Simulation summary

We ran r²SCAN+rVV10 on NiV<sub>3</sub>Ti<sub>2</sub> [R-3m] and found that its heat of formation is -0.13 eV/atom. We ran optB88-vdW on RuLu<sub>2</sub>Ca [P4/mmm] and found that its heat of formation is -0.29 eV/atom. When SnPt<sub>2</sub>La [R-3m] is calculated with r²SCAN+SOC, the heat of formation is -0.95 eV/atom. We ran optB86b-vdW on VTiSi<sub>2</sub> [Pmc2<sub>1</sub>] (remark: doubtful: it includes the strain energy of another functional's geometry) and found that its heat of formation is -0.56 eV/atom. When Ni<sub>3</sub>Mg<sub>2</sub>Si Laves phase is calculated with SevenNet-l3i5 (machine-learned potential), the heat of formation is -0.47 eV/atom. We ran HSE on InSc<sub>2</sub>Mg [Cmcm] and found that its heat of formation is -0.36 eV/atom. We ran MACE-MPA-0 (machine-learned potential) on CuPdScMg [F-43m] and found that its heat of formation is -0.52 eV/atom. When In<sub>2</sub>WZr<sub>3</sub>C<sub>2</sub> [P3m1] is calculated with r²SCAN+SOC, the heat of formation is -0.60 eV/atom. When Zr5VAu2 [P-4m2] is calculated with PET-OMat-S (machine-learned potential) (remark: not the ground state), the heat of formation is -0.27 eV/atom. We ran PET-OMat-S (machine-learned potential) on Nb<sub>3</sub>C [Cmcm] and found that its heat of formation is -0.10 eV/atom. When SbSe<sub>5</sub> [P2/m] is calculated with r²SCAN+SOC, the heat of formation is 0.01 eV/atom. We ran GGA-PBEsol on InCu<sub>2</sub>CaS<sub>4</sub> [I-42m] and found that its heat of formation is -0.77 eV/atom. When titanium diantimonide (TiSb<sub>2</sub>) [P4/nmm] is calculated with GGA-PBEsol, the heat of formation is -0.29 eV/atom. We ran r²SCAN on WTi<sub>6</sub>O<sub>12</sub> [R-3] and found that its heat of formation is -2.99 eV/atom. We ran MACE-MPA-0 (machine-learned potential) on Zn<sub>3</sub>HgCd<sub>2</sub>Te<sub>6</sub> [P3m1] and found that its heat of formation is -0.43 eV/atom. We ran r²SCAN on Al<sub>3</sub>Ir<sub>2</sub>Lu [P6/mmm] and found that its heat of formation is -0.89 eV/atom. We ran AM05 on NbNaS<sub>3</sub> [R-3] and found that its heat of formation is -0.91 eV/atom. When Al<sub>3</sub>PAs<sub>2</sub> [I-4m2] is calculated with RPA@r²SCAN, the heat of formation is -0.71 eV/atom. We ran DFT-LDA on AlVNb [Imma] (remark: doubtful: it includes the strain energy of another functional's geometry) and found that its heat of formation is -0.16 eV/atom. When AlCuPtRh [Pmmm] is calculated with r²SCAN, the heat of formation is -0.66 eV/atom. When Ni<sub>5</sub>V [C2/m] is calculated with DFT-LDA (remark: doubtful: it includes the strain energy of another functional's geometry), the heat of formation is -0.18 eV/atom. When ilmenite NiTiO3 [R-3] is calculated with HSE (remark: not the ground state), the heat of formation is -2.54 eV/atom. Measurements on it find a formation enthalpy of -1202 kJ/mol (298 K, Kubaschewski's thermochemical tables). We ran DFT-LDA on ordered Si<sub>0.5</sub>Ge<sub>0.5</sub>S<sub>2</sub> [I4<sub>1</sub>/a] and found that its heat of formation is -0.54 eV/atom. When TiGeO<sub>4</sub> [I-4m2] is calculated with DFT-LDA, the heat of formation is -2.66 eV/atom.